Computed values

Within CHGNet 0.3.0 (machine-learned potential), orthorhombic CuSn2 [Amm2] (under 1.5 GPa) is found to have a volume per atom of 22.4 Å3/atom. rhombohedral Mg2SnSiO6 [R3] was studied in r²SCAN (remark: doubtful), where its hole effective mass (harmonic mean over directions) equals 2.094 m_e. rock-salt MgSe [Fm-3m] was studied in PET-MAD-S 1.6 (machine-learned potential), where its E_f equals -1.47 eV per atom. In the lab, it shows a formation enthalpy of -293 kJ/mol (powder, tabulated experimental enthalpy). t-Te was studied in PET-OMat-S (machine-learned potential) (remark: doubtful: it relaxed to a cell whose proportions differ from the given one's by over 8%), where its G_VRH equals 11.58 GPa, its E_VRH equals 29.99 GPa, its elastic stiffness constant C11 equals 32.34 GPa, its elastic stiffness constant C12 equals 15.32 GPa, its elastic stiffness constant C13 equals 20.55 GPa and its elastic stiffness constant C33 equals 49.30 GPa. When it is measured, the shear modulus is 16.7 GPa (A8), the Young's modulus is 41 GPa, the C11 is 32.7 GPa (trigonal, single crystal, constant electric field), the C12 is 9 GPa (single crystal, 293 K, ultrasonic), the C13 is 25.7 GPa (trigonal, single crystal, 298 K) and the C33 is 72.2 GPa (trigonal, adiabatic).